Simulation summary

Sn<sub>3</sub>ZrSe<sub>8</sub> (space group P-3m1, #164) / PBE+D3(BJ) / E<sub>f</sub> -0.61 eV per atom
Ag2AuSn (space group P3m1) / WC / calculated energy band gap 0.00 eV
MoCo<sub>2</sub>Al (space group P4/mmm, #123) / r2SCAN (remark: doubtful: it includes the strain energy of another functional's geometry) / E<sub>f</sub> -0.20 eV per atom
Si<sub>2</sub>CGe (space group Cm, #8) / revPBE+D3(BJ) (remark: doubtful: it includes the strain energy of another functional's geometry) / E<sub>f</sub> 0.13 eV per atom
K2GeAs2 (space group Ibam) / PBEsol / electron band mass 1.08 mₑ
ordered Hf<sub>0.2</sub>Zr<sub>0.8</sub>O<sub>2</sub> (space group I4/m, #87), +1.5% biaxial strain in the (100) plane, other dimensions held / HSE06 / calculated energy band gap 4.75 eV
Mg2SnSiN4 (space group I-4) / PET-OMat-S+D3(BJ) (machine-learned potential) (remark: without LO-TO splitting) / maximum zone-center phonon frequency (no LO-TO splitting) 768 1/cm
HfSi (hafnium monosilicide) (space group Cmmm, #65) / PBEsol / average volume per atom 17.1 Å3/atom; vs experimental value: HfSi (Pnma): volume = 16.97 Å³/atom (diffraction)
ordered Mg<sub>0.5</sub>Cd<sub>0.5</sub>TiO<sub>3</sub> (space group R3, #146) / PBE0 / calculated lowest direct bandgap 5.676 eV
Cu<sub>3</sub>Al<sub>2</sub>S<sub>6</sub> (space group R3, #146) / SevenNet-l3i5 (machine-learned potential) / average volume per atom 19.7 Å3/atom
ZnSe (zinc(II) selenide) / MACE-MPA-0 (machine-learned potential) / polycrystalline longitudinal sound velocity 4.290 km s⁻¹ / polycrystalline shear wave velocity 2.287 km s⁻¹ / Debye temperature derived from elastic moduli 264.7 K; vs experimental value: longitudinal speed of sound = 4.58 km/s, transverse speed of sound = 2.46 km/s, Debye temperature = 271 K (calorimetric, low-temperature heat capacity)
Ga<sub>2</sub>AlAs<sub>3</sub> (space group I-4m2, #119), +3% uniaxial strain along [110] / TPSS / average volume per atom 23.6 Å3/atom
MgO (magnesia) / r2SCAN (remark: without LO-TO splitting) / maximum zone-center phonon frequency (no LO-TO splitting) 399 1/cm; vs experimental value: highest zone-centre phonon = 396 cm⁻¹ (rocksalt, single crystal, 300 K, infrared spectroscopic ellipsometry)
Na<sub>2</sub>H<sub>4</sub>NiSe<sub>2</sub>O<sub>10</sub> (space group P-1, #2), -2% biaxial strain in the (100) plane / PBE / maximum first-shell Se–neighbour separation r<sub>max</sub> 1.700 Å / out-of-plane strain normal to (100) 1.731 %
CdZn<sub>6</sub>O<sub>7</sub> (space group Imm2, #44), +0.8% biaxial strain in the (010) plane / MACE-MPA-0 (machine-learned potential) / average volume per atom 13.1 Å3/atom
rutile titania (space group P4<sub>2</sub>/mnm, #136), -2.4% uniaxial strain along [001] / GW (G₀W₀@PBE) / calculated lowest direct bandgap 3.199 eV; vs experimental value: unstrained TiO2 (rutile, P42/mnm): smallest direct gap = 3.2 eV
GeSb<sub>2</sub>Se<sub>4</sub>, 2D sheet, +2% uniaxial strain in its plane, at right angles to a shortest lattice vector / RPBE (remark: doubtful) / E<sub>vac</sub> − E<sub>CBM</sub> 4.74 eV
Pb<sub>2</sub>GaNbO<sub>6</sub> (space group P4/mmm, #123), +1% biaxial strain in the (100) plane / PBE (remark: doubtful) / electron band mass 0.41 mₑ
HfWO5 (space group Pmm2) / PBE / crystallographic density D<sub>x</sub> 7.260 g/cm³ / mean nearest-neighbour (NN) spacing 1.898 Å / a-axis length 3.872 Å / lattice constant b 13.35 Å / cell length c 3.916 Å / mean distance between the hafnium site and the 2 closest atoms 1.962 Å
Bi2S3, sheet / LDA / E<sub>vac</sub> − E<sub>CBM</sub> 5.48 eV
Si<sub>4</sub>Ge<sub>3</sub>C (space group P-43m, #215), -3% biaxial strain in the (001) plane / GFN1-xTB (tight binding) / calculated energy band gap 0.00 eV
RuV<sub>3</sub>O<sub>8</sub> (space group Cmmm, #65) / PBE (remark: doubtful) / crystallographic density D<sub>x</sub> 5.237 g/cm³ / mean nearest-neighbour (NN) spacing 1.923 Å / a-axis length 6.527 Å / lattice constant b 6.575 Å / cell length c 5.644 Å / mean distance between the vanadium site and the 6 closest atoms 1.922 Å
Pb3Hf2SnO9 (space group Pm), on the lattice of Pb3Ti2SnO9 / PBEsol (remark: doubtful) / electron band mass 0.29 mₑ
LaYCr<sub>2</sub>O<sub>6</sub> (space group R3, #146) / PBEsol (remark: doubtful: it includes the strain energy of another functional's geometry) / E<sub>f</sub> -2.85 eV per atom